DFT results

PBE run on ordered Ba0.75Sr0.25FCl in I4mm, No. 107 finished: compression modulus = 41 GPa
r2SCAN run on O9Pb3Ti2Zr in Pm, No. 6 finished: average volume per atom = 13.4 Å³/atom
MACE-MPA-0 (machine-learned potential) run on TiSi2-type titanium digermanide, (001) surface, 10.9 Å thick film finished: specific surface energy = 1.42 J/m2
PBEsol+U run on SrCu3Sn4O12 in Im-3, Ag substituting for Cu, 1 in 6 (remark: doubtful: the moment doesn't fit the electron count, so bands are partly filled on this k-mesh) finished: net magnetic moment of the simulation cell (spin only) = 4.984 μ_B, highest spin moment of any atom = 0.727 μ_B
PBEsol run on Pt3Ge in C2/m, (010) surface, 11.7 Å film finished: average nearest-neighbor distance = 2.483 Å, slab thickness d between the centres of the outermost atoms = 11.10 Å, smallest interatomic separation = 2.401 Å
optB86b-vdW run on molybdenum monocarbide in P6_3/mmc, No. 194, Sb at the Mo position, substituted fraction x = 1/18 (remark: doubtful: it includes the strain energy of another functional's geometry) finished: substitution energy = 5.10 eV
SevenNet-l3i5+D3(BJ) (machine-learned potential) run on HfPdSi in Pnma, No. 62 finished: average volume per atom = 15.8 Å³/atom; vs observed: volume = 16.05 Å³/atom (diffraction)
PBE run on ScGa2AlO6 in R3 finished: CBM effective mass = 0.35 mₑ
PBE run on PtS2Se2Sn in Pm, No. 6, 2D form, N = 3 layers finished: CBM effective mass = 0.93 mₑ
MACE-MPA-0 (machine-learned potential) run on Sc2Al3InN6 in P1 finished: isotropic shear modulus μ (Hill approximation) = 63.89 GPa, Hill-averaged Young's modulus = 167.3 GPa, largest normal-mode wavenumber at the simulation cell's Brillouin-zone center = 656.5 cm⁻¹, alloy formation enthalpy from the Cc parent compounds ScIn2N3 and ScAl2N3 = 27.67 meV atom⁻¹, ν_H = 0.309, longitudinal acoustic velocity (polycrystalline average) = 7.543 km s⁻¹
r2SCAN run on ordered W0.75Mo0.25Te2 in Pmm2, No. 25, neutral vacancy on the W sublattice (site 1 of 3), 24-atom cell, μ_i = μ_i(pure element) (remark: doubtful: it includes the strain energy of another functional's geometry) finished: formation enthalpy = 2.79 eV
PBEsol run on ordered Na0.75Li0.25Br0.5Cl0.5 in Cmm2, No. 35 (remark: doubtful) finished: directionally averaged hole effective mass (harmonic mean) = 2.911 mₑ